Within WC, Ni2PdFe3 (C2/m) is found to have a magnetic moment of 1.6 μB per atom.
IrAg (P-6m2) was studied in r2SCAN meta-GGA (remark: doubtful: it includes the strain energy of another functional's geometry), where its formation energy equals 0.4 eV per atom.
AlIn4AsSb4 (R-3m) was studied in PET-OMAD-S (machine-learned potential), where its shear modulus (Hill average) equals 18.80 GPa, its Young's modulus (Hill average) equals 50.67 GPa, its elastic constant C11 equals 81.49 GPa, its elastic constant C12 equals 33.46 GPa, its elastic constant C13 equals 49.41 GPa and its elastic constant C33 equals 70.60 GPa.
Within DFT (PBEsol), H4MnO2Br2 (C2/m) (+1% [010] uniaxial strain) (remark: not the ground state) is found to have a magnetic moment of 0.6 μB per atom.
NbTaRb2O6 (Pm) (using the K2TaNbO6 cell parameters) was studied in PBE0@PBE, where its theoretical smallest direct gap equals 4.697 eV.
Within DFT (PBEsol), AlGa2In3Sb6 (Cm) is found to have a shortest distance from Al to its first shell of neighbours of 2.656 Å and a longest distance from Al to its first shell of neighbours of 2.722 Å.
Within r2SCAN meta-GGA, Mo is found to have a density of states within about 0.2 eV of the Fermi level of 0.562 states/eV per atom, a mean Fermi velocity of 8.381 10⁵ m/s, a shear modulus (Hill average) of 127.8 GPa, a Young's modulus (Hill average) of 332.1 GPa, an elastic constant C11 of 497.2 GPa and an elastic constant C12 of 164.1 GPa. In the lab, it shows a shear modulus of 116 GPa (bcc), a Young's modulus of 320 GPa (bcc), a C11 of 450 GPa (bcc) and a C12 of 176 GPa (bcc).
Within DFT (PBE), WS3 (P6/mmm) is found to have an elastic constant C33 of 198.5 GPa and an elastic constant C44 of 18.05 GPa.
zinc-blende HgSe (F-43m) ((001) in-plane biaxial strain of +1.2%) was studied in r2SCAN meta-GGA (remark: without LO-TO splitting), where its highest zone-center phonon equals 116 cm⁻¹. In experiments on unstrained HgSe (F-43m), the highest zone-centre phonon is 132 cm⁻¹ (far-infrared reflectivity).
Al6CuPt2 (P-3m1) was studied in TPSS, where its density of states within about 0.2 eV of the Fermi level equals 0.337 states/eV per atom.
Within DFT (PBEsol), Cd2SrAs2 (P-3m1) ((0001) in-plane biaxial strain of -2.4%) (remark: without LO-TO splitting) is found to have a highest zone-center phonon of 184 cm⁻¹.
Within rev-vdW-DF2, α-Bi2SeO5 (Aem2) ((100) in-plane biaxial strain of -4.5%) is found to have a volume of 15 Å³ per atom. Experimentally, unstrained Bi2SeO5 (Aem2) has a volume of 15.91 Å³/atom (293 K, diffraction).
ordered Ti0.5Hf0.5S2 (P-3m1) was studied in DFT (PBE) (remark: doubtful: it includes the strain energy of another functional's geometry), where its formation energy equals -1.4 eV per atom.
Within PBE+D3, AuCu3-type Bi3La is found to have a theoretical band gap of 0.0 eV.
Al2ScB3N6 (P-6m2) was studied in r2SCAN+D3(BJ), where its volume equals 13 Å³ per atom.
TcN (Pm-3m) (3 GPa) was studied in LAK, where its density of states within about 0.2 eV of the Fermi level equals 0.644 states/eV per atom.
Within DFT (PBEsol), Mo2VHf (P2/m) is found to have a volume of 16 Å³ per atom.
VFeC (P3m1) (at 2 GPa) was studied in SevenNet-0 (machine-learned potential), where its volume equals 10 Å³ per atom.
TiSiO4 (I4_1md) was studied in DFT (PBEsol), where its theoretical band gap equals 1.5 eV.
ordered Sn0.4375Ge0.125Si0.4375 (P3m1) (3 GPa) was studied in DFT (PBEsol), where its volume equals 25 Å³ per atom.
GeCSe4 (C2/m) (3 GPa) was studied in DFT (PBEsol), where its lattice constant a equals 10.61 Å, its lattice constant b equals 6.145 Å, its lattice constant c equals 8.144 Å, its density equals 5.013 g/cm³, its mean distance to the nearest neighbour equals 2.033 Å and its shortest distance from Se to its first shell of neighbours equals 1.827 Å.
Pt3FeNi4 (I4/mmm) was studied in DFT (PBEsol), where its density of states at the Fermi level equals 1.194 states/eV per atom and its largest spin moment on one atom equals 3.099 μB.
MoCrS2Se2 (P3m1) (-2.4% biaxial strain in the (0001) plane) was studied in rev-vdW-DF2, where its lattice constant a equals 3.107 Å, its lattice constant c equals 12.88 Å, its density equals 5.706 g/cm³, its mean distance to the nearest neighbour equals 2.382 Å, its shortest distance from Mo to its first shell of neighbours equals 2.389 Å and its longest distance from Mo to its first shell of neighbours equals 2.514 Å.
cubic HfO2 (Fm-3m) was studied in DFT (PBE), where its density equals 10.67 g/cm³, its mean distance to the nearest neighbour equals 2.199 Å, its lattice constant a equals 5.079 Å and its mean distance from the Hf site to its 8 nearest neighbours equals 2.199 Å. Measurements on HfO2 (Fm-3m) find a density of 10.3 g/cm³ (fluorite, high-temperature phase) and a = 5.125 Å (cubic).
MoZrN2 (P-6m2) ((0001) in-plane biaxial strain of +0.5%) was studied in DFT (PBEsol), where its lowest optical phonon at the zone centre (negative if imaginary) equals 146.4 cm⁻¹.
GeSi3O8 (P2/m) was studied in DFT (PBEsol), where its hole mass (harmonic mean over directions) equals 1.236 m_e.
Within rev-vdW-DF2, PbGeO2 (P4/nmm) is found to have an electron effective mass of 0.37 electron masses.
ordered W0.5Mo0.5Si2 (P2) ((001) in-plane biaxial strain of -1.5%) was studied in DFT-LDA (remark: doubtful: it includes the strain energy of another functional's geometry), where its energy relative to the unstrained cell equals 3.403 meV/atom.
PtRu (P4/mmm) ((001) in-plane biaxial strain of +1.6%) was studied in WC, where its volume equals 14 Å³ per atom.
Within DFT (PBE), Fe3CoNi2 (Pmmm) (at 7.5 GPa) is found to have a density of states within about 0.2 eV of the Fermi level of 0.885 states/eV per atom, a spin polarisation near the Fermi level of -45.58 % and a largest spin moment on one atom of 2.587 μB.
Ga2Al2P3As (Pm) (-1.6% [100] uniaxial strain) was studied in DFT (PBEsol), where its hole mass (harmonic mean over directions) equals 0.308 m_e, its energy relative to the unstrained cell equals 2.748 meV/atom and its uniaxial stress, positive in tension equals -2.566 GPa.
Within SevenNet-0 (machine-learned potential), Sn2SrPbO6 (P4/mmm) is found to have a volume of 14 Å³ per atom.